[SevenNet-0 (machine-learned potential)] cubic PbRbBr3 (Pm-3m), in the RbCdBr3 lattice (remark: without LO-TO splitting): top optical phonon = 182 cm⁻¹
[GFN1-xTB (tight binding)] rhombohedral GeBi2Te4 (R3m), under biaxial strain of +3% in the (0001) plane: volume = 29 Å³ per atom [measured: unstrained GeBi2Te4 (R-3m): volume = 29.61 Å³/atom (diffraction)]
[r2SCAN+D3(BJ)] orthorhombic BiSbS3 (Immm), pressurized to 2 GPa: longest distance from S to its first shell of neighbours = 2.826 Å, change in volume = -4.575 %
[DFT (PBE)] cubic PbFe6Y12 (Im-3): largest spin moment on one atom = 1.440 μB
[SevenNet-0 (machine-learned potential)] rhombohedral NbZr3C4 (R-3m), under biaxial strain of +1% in the (0001) plane: volume = 13 Å³ per atom
[AM05] rhombohedral SnBi2CaO6 (R-3), under biaxial strain of +0.75% in the (0001) plane: mean electron mass = 0.59 electron masses
[DFT (PBEsol)] langasite-type Sr3Ga3Si2TaO14: shear modulus (Hill average) = 46.89 GPa, Young's modulus (Hill average) = 121.8 GPa, elastic constant C11 = 149.1 GPa, elastic constant C12 = 65.95 GPa, elastic constant C13 = 73.00 GPa
[DFT (PBE)] WRuN2 (P63/mmc): density of states within about 0.2 eV of the Fermi level = 0.752 states/eV per atom
[DFT (PBE)] tetragonal NbTi3ZrN5 (I4mm), under biaxial strain of -1.5% in the (001) plane: lattice constant a = 3.046 Å, lattice constant c = 21.95 Å, density = 6.486 g/cm³, mean distance to the nearest neighbour = 2.119 Å, shortest distance from Ti to its first shell of neighbours = 2.053 Å, longest distance from Ti to its first shell of neighbours = 2.241 Å
[DFT (PBE)] rhombohedral LaBa2SbO6 (R-3): energy of formation = -2.6 eV per atom
[CHGNet 0.3.0 (machine-learned potential)] rhombohedral Ni2LaSi (R-3m), applied [0001]–[11-20] shear of +2.25%: energy relative to the unstrained cell = 0.231 meV/atom, shear stress = 0.201 GPa
[WC] trigonal Cd2STe (P3m1), under biaxial strain of +4.5% in the (0001) plane (remark: doubtful: the gap is so narrow that the bands may be crossed or inverted): calculated band gap = 0.1 eV
[HSE06@PBE] trigonal Al2GaP3 (P3m1): calculated band gap = 2.3 eV
[rSCAN] tetragonal Ni3Pt2Ru3 (P4mm): density of states within about 0.2 eV of the Fermi level = 1.236 states/eV per atom
[rev-vdW-DF2] tetragonal SnC3 (P-4m2): shear modulus (Hill average) = 101.3 GPa, Young's modulus (Hill average) = 258.5 GPa, elastic constant C11 = 379.9 GPa, elastic constant C12 = 47.16 GPa, elastic constant C13 = 111.2 GPa
[DFT (PBE)] cubic ZrPbO3 (Pm-3m): bulk modulus = 156 GPa [measured: ZrPbO3 (orthorhombic perovskite, Pbam): bulk modulus = 154 GPa]